With r2SCAN meta-GGA, we obtain for CaAu₃Ga₂ [P6₃/mmc, no. 194] an atomic volume of 19.4 Å^3/atom.
With r2SCAN meta-GGA, we obtain for CaZnSbF [P4/nmm] a closest Ca–F contact distance of 2.39 Å and a closest Zn–Sb contact distance of 2.71 Å.
With r2SCAN+rVV10, we obtain for SrMgSb₂ [P4/nmm, no. 129] a R at λ = 450 nm of 34 %, a R at λ = 550 nm of 23 %, a R at λ = 633 nm of 20 % and a R at λ = 650 nm of 21 %.
Calculations on Li₂YBiTe₄ [P2/m, no. 10] with r2SCAN with spin–orbit coupling yield a valence-band spin splitting Δv of 0.00 meV, a valence-band spin-splitting constant of 0.00 eV Å, a conduction-band spin splitting Δc of 0.00 meV and a spin-splitting strength α in the conduction band of 0.00 eV Å.
Calculations on Li2CuP2O7 [C2/c] with r2SCAN meta-GGA yield a valence-band hole effective mass at an angle of 20° to c of 11 m₀, a hole effective mass at 20° from the a* axis of 19 m₀ and a b-axis hole mass mh,b of 21 m₀.
Calculations on PbTh(AsO₄)₂ [C2/m, no. 12] with r2SCAN meta-GGA yield an energy separation between the two highest valence bands of 0.11 eV.
With r2SCAN meta-GGA, we obtain for Y₂PtIn₈ [P4/mmm, no. 123] an unscreened intraband plasma energy of 4.95 eV, a smallest principal value of unscreened ħω_p of 3.59 eV, a lowest volume plasmon energy Ep of 12.03 eV, a localised surface plasmon Q factor (−ε1/ε2) for 633 nm light of 0.28, a fraction of incident sunlight absorbed by an opaque specimen of 32 % and a VLT (10 nm film) of 16 %.
Calculations on Au₄Zn₈Ga [Pmm2, no. 25] with r2SCAN meta-GGA yield a per-atom electron population of the occupied Au(5d) states of 9.7, a normalized first moment of the occupied Au 5d projected density of states about EF of -5.13 eV, a per-atom electron population of the occupied Zn(3d) states of 10, a normalized first moment of the occupied Zn 3d projected density of states about EF of -7.75 eV, a per-atom electron population of the occupied Ga(4s) states of 1.4 and a normalized first moment of the occupied Ga 4s projected density of states about EF of -6.59 eV.
Calculations on K6InF12 [R-3] with r2SCAN meta-GGA yield an electron effective mass m* of 14.00 m₀.
With r2SCAN meta-GGA, we obtain for Li₄B₉S₉ [P1̄, no. 2] an atomic volume of 17.6 Å^3/atom.
Calculations on Ti6InGe [Amm2] with r2SCAN meta-GGA yield a per-atom electron population of the occupied Ge(4s) states of 1.4, a normalized first moment of the occupied Ge 4s projected density of states about EF of -9.09 eV, a per-atom electron population of the occupied Ge(4p) states of 3.3 and a normalized first moment of the occupied Ge 4p projected density of states about EF of -3.08 eV.
With r2SCAN meta-GGA, we obtain for Sc₅ZrN₄ [C2/m, no. 12] an atomic volume of 14.1 Å^3/atom.
Calculations on TiCrMn₂ [P4/mmm, no. 123] with r2SCAN meta-GGA yield a R at λ = 450 nm of 40 %, a R at λ = 550 nm of 42 %, a R at λ = 633 nm of 45 % and a R at λ = 650 nm of 46 %.
With r2SCAN meta-GGA, we obtain for Sc₇GaS₅ [Cmcm, no. 63] a per-atom electron population of the occupied S(3p) states of 4.7 and a normalized first moment of the occupied S 3p projected density of states about EF of -5.55 eV.
Calculations on LaMg₂Pd₄Al [R3̄m, no. 166] with r2SCAN meta-GGA yield an imaginary part of the interband dielectric function at 0.5 eV of 102, an imaginary part of the interband dielectric function at 0.75 eV of 75, an imaginary part of the interband dielectric function at 1 eV of 47, an imaginary part of the interband dielectric function at 1.25 eV of 25, an imaginary part of the interband dielectric function at 1.5 eV of 18 and an imaginary part of the interband dielectric function at 2 eV of 9.8.
Calculations on SrAgTeBr [R3̄m, no. 166] with r2SCAN+rVV10 yield an electron mass m* in the basal (ab) plane of 0.22 m₀ and an electron mass parallel to the c-axis of 0.38 m₀.
Calculations on PaO₂I [Cmcm, no. 63] with r2SCAN+rVV10 shifted to the HSE06 gap yield a direct absorption onset at α = 1 μm⁻¹ of 2.83 eV, a calculated optical absorption onset relative to Eg of 0.11 eV, a direct absorption onset at α = 10 μm⁻¹ of 3.16 eV, a direct optical absorption coefficient α at λ = 589 nm of 0.00 per μm and an ideal solar conversion efficiency of a 0.5 micron thick PV cell without phonon-assisted absorption of 5.9 %.
Calculations on Na₂NiAlF₇ [Imma, no. 74] with r2SCAN+U yield an atomic volume of 11.7 Å^3/atom.
With r2SCAN+rVV10 shifted to the HSE06 gap, we obtain for PbGe₂Br₆ [C2/m, no. 12] a refractive index at 589 nm in a direction 40° from the a axis of 2.40, a refractive index at 50° from [001] at a wavelength of 589 nm of 2.50 and a b-axis refractive index at 589 nm of 2.51.
With r2SCAN meta-GGA, we obtain for TbDyAg2O4 [P-3m1] a closest Ag–O contact distance of 2.06 Å, a closest Dy–O contact distance of 2.28 Å and a closest Tb–O contact distance of 2.29 Å.
Calculations on CsYSnCl₆ [P312, no. 149] with r2SCAN+rVV10 shifted to the HSE06 gap yield a direct absorption onset at α = 1 μm⁻¹ of 4.82 eV, a calculated optical absorption onset relative to Eg of 0.00 eV, a direct absorption onset at α = 10 μm⁻¹ of 4.87 eV, a direct optical absorption coefficient α at λ = 589 nm of 0.00 per μm and an ideal solar conversion efficiency of a 0.5 micron thick PV cell without phonon-assisted absorption of 0.0 %.
Calculations on CsHg₂PuCl₈ [P1̄, no. 2] with r2SCAN+rVV10 yield a μ0M of 0.16 T.
Calculations on Nb₂Ru₅AlSi₂ [P4/mbm, no. 127] with r2SCAN meta-GGA yield an absorptive part ε2 of the interband dielectric function averaged from 800 to 2500 nm of 26.
With r2SCAN meta-GGA, we obtain for Ca₂IrCu₃Ge₄ [P4̄m2, no. 115] a formation energy from the elements of -0.43 eV atom⁻¹.
With r2SCAN+rVV10, we obtain for MnTe [F-43m] an atomic volume of 30.9 Å^3/atom. In experiments on MnTe (P63/mmc), the volume is 25.25 Å³/atom (diffraction).
Calculations on C₁₁H₉CuN₂O₆P [P1̄, no. 2] with r2SCAN+rVV10 yield a single-crystal elastic constant C44 of 14.4 GPa, a single-crystal elastic constant C55 of 9.6 GPa, a single-crystal elastic constant C66 of 9.8 GPa, a single-crystal elastic constant C14 of -2.8 GPa, a single-crystal elastic constant C15 of -0.5 GPa and a single-crystal elastic constant C16 of -2.3 GPa.
With r2SCAN meta-GGA, we obtain for La3Ni2 [R-3c] a width of the energy range where the principal components of Re ε differ in sign of 0.00 eV and an absorptive part ε2 of the interband dielectric function averaged from 800 to 2500 nm of 44.
With r2SCAN meta-GGA, we obtain for YZr3C2S2 [P3m1] a 400–700 nm absorption cross section per volume of a sphere in water in the small-particle limit of 18 μm²/μm³ and a 700–1350 nm absorption cross section per volume of a sphere in water in the small-particle limit of 7.3 μm²/μm³.
With r2SCAN+U, we obtain for MgFe₃(P₂O₇)₂ [P2₁/c, no. 14] a spacing between the uppermost valence band and the next one of like spin of 0.00 eV and an absolute energy difference between the majority- and minority-spin VBMs of 0.80 eV.
Calculations on RbCeAuSe₃ [Cmcm, no. 63] with r2SCAN+rVV10 yield a mh* (∥ a) of 0.53 m₀ and a hole eff. mass (c direction) of 2.3 m₀.
Calculations on MoBrCl₃ [P1̄, no. 2] with r2SCAN+U+rVV10 yield a formation energy from the elements of -0.92 eV atom⁻¹.
With r2SCAN meta-GGA, we obtain for La5Si2 [C2/c] a μ0M of 0.091 T and a spin polarisation at the Fermi level of 18 %.